We ran GGA-PBEsol on alpha-B [R-3m, no. 166] (-2.4% biaxial strain parallel to (10-10)) (remark: without LO-TO splitting) and found that its highest-frequency Γ mode without LO–TO splitting is 1254 1/cm.
We ran rev-vdW-DF2 on WZrO5 [Pm, no. 6] (+1% biaxial strain parallel to (001)) and found that its computed min. direct gap is 1.100 eV.
We ran PBE+D3(BJ) on MgZn3O4 [Cm] (Cm order) (remark: doubtful: it includes the strain energy of another functional's geometry) and found that its relative energy vs. the Pm ordering with 38% heteroatomic pairs is -0.544 meV per atom.
When ScAlN2 [P4/mmm] is calculated with PW91, the electron band mass is 0.24 mₑ.
When TaSi3C2Ge2 [Pm] is calculated with GGA-PBE, the shortest C–X distance (X in the first shell) is 1.811 angstrom and the largest C–ligand distance in the first coordination shell is 1.891 angstrom.
We ran GGA-PBEsol on SrPbTi2O6 [Fm-3m] (-1% biaxial strain in the (001) plane) and found that its E_strained − E_unstrained is 3.091 meV per atom and its mean biaxial stress (tension positive) is -3.885 GPa.
We ran GGA-PBEsol on OsSe2 [Pnnm] (on the lattice of FeSe2) and found that its G_VRH is 105.9 GPa and its E_Hill is 285.2 GPa.
When Sn2TaS6 [P-3m1, no. 164] is calculated with rev-vdW-DF2, the mean density of states in a window of roughly ±0.2 eV centred on EF is 0.243 states/eV per atom.
When cubic ZnSe (under uniaxial strain of -1.2% in the [110] direction) is calculated with GGA-PBEsol, the electron band mass is 0.09 mₑ. Experimentally, unstrained ZnSe (F-43m) has an electron mass of 0.13 m_e.
We ran WC on Sn2AuPd5 [Amm2, no. 38] and found that its mean density of states in a window of roughly ±0.2 eV centred on EF is 0.373 states/eV per atom.
We ran SevenNet-0 (machine-learned potential) on In3Au [P4_2/mnm, no. 136] and found that its formation energy is -0.10 eV per atom.
We ran GW (G0W0 from PBE) on rhombohedral TiBaO3 (under uniaxial strain of -1.5% in the [0001] direction) and found that its computed E_gap is 3.65 eV. Experimentally, TiBaO3 (perovskite) has a band gap of 3.2 eV (approximate, undoped).